Calculated properties

At the r2SCAN+rVV10 level, In2AuCoSb2 (R-3m) shows a cell volume per atom of 22 Å3/atom.

At the HSE level, NaTaN2 (I-42d) shows a cell volume per atom of 16 Å3/atom.

According to r²SCAN, Ca2Au10AlGa (P-4m2) has a cell volume per atom of 19 Å3/atom.

At the GGA-PBEsol level, Ir4Bi4Te3S (R3) shows a cell volume per atom of 22 Å3/atom.

According to HSE, Hf2MoC2N (Imm2) has a cell volume per atom of 11 Å3/atom.

According to GGA-PBEsol, Au8InSn2 (C2/m) has a cell volume per atom of 19 Å3/atom.

At the PET-OMat-S (machine-learned potential) level, TiFeH (Pmma) shows a cell volume per atom of 9 Å3/atom.

At the GGA-PBEsol level, Pb3Sn3Te2Se4 (Cm) shows a cell volume per atom of 29 Å3/atom.

At the r²SCAN level, HfSi2C3 (Imm2) shows a cell volume per atom of 12 Å3/atom.

According to GGA-PBEsol, Cu4Zn2Sn2Se3STe4 (Cm) has a cell volume per atom of 25 Å3/atom.

At the r2SCAN+SOC level, Ca3Nb3Ir6Al2Zn (F222) shows a cell volume per atom of 19 Å3/atom.

According to r²SCAN, YAgSeTe (C2/m) has a cell volume per atom of 27 Å3/atom.

At the LDA level, NbWMo2Si2Ge6 (Imm2) shows a cell volume per atom of 14 Å3/atom.

At the r2SCAN+D3(BJ) level, Zr2VS4Te2 (Cm) shows a cell volume per atom of 25 Å3/atom.

At the HSE level, MgNb2C (Cm) shows a cell volume per atom of 16 Å3/atom.

At the r²SCAN level, PtCu3 (R-3m) shows a cell volume per atom of 13 Å3/atom.

According to SevenNet-l3i5 (machine-learned potential), CdCa4O5 (C2/m) has a cell volume per atom of 14 Å3/atom.

At the r²SCAN level, LaNiRuGe2 (F222) shows a cell volume per atom of 18 Å3/atom.

According to PET-OMAD-S (machine-learned potential), Ca3PClI2 (P4/mmm) has a cell volume per atom of 30 Å3/atom.

According to r²SCAN, Ti4In5AgAl6 (Fmmm) has a cell volume per atom of 18 Å3/atom.

At the r2SCAN+rVV10 level, NiAuSn2 (Pmmn) shows a cell volume per atom of 20 Å3/atom.

According to GGA-PBEsol, AgSn (I4/m) has a cell volume per atom of 22 Å3/atom.

At the GGA-PBEsol level, CoCuPt2NiAl5 (Amm2) shows a cell volume per atom of 13 Å3/atom.

According to r²SCAN, HfTiPt3Ni3 (Fmmm) has a cell volume per atom of 14 Å3/atom.

According to GGA-PBEsol, Ge3C (Imm2) has a cell volume per atom of 17 Å3/atom.

At the GGA-PBEsol level, Sc3AgZn8 (P3m1) shows a cell volume per atom of 16 Å3/atom.

At the GGA-PBEsol level, RuCo2Rh6 (Immm) shows a cell volume per atom of 13 Å3/atom.

According to HSE, Pd5Cd (C2/m) has a cell volume per atom of 16 Å3/atom.

At the GGA-PBEsol level, CuGa2PS2 (I-4m2) shows a cell volume per atom of 19 Å3/atom.

At the SevenNet-l3i5 (machine-learned potential) level, SrPd2Si2 (I4/mmm) shows a cell volume per atom of 19 Å3/atom.

At the r2SCAN+D3(BJ) level, Li2TeCl6 (P-31m) shows a cell volume per atom of 23 Å3/atom.

In the lab, TiO2 (P42/mnm) shows a volume of 10.40 Å³/atom (diffraction). At the PET-MAD-S 1.6+D3(BJ) (machine-learned potential) level, rutile TiO2 shows a cell volume per atom of 10 Å3/atom.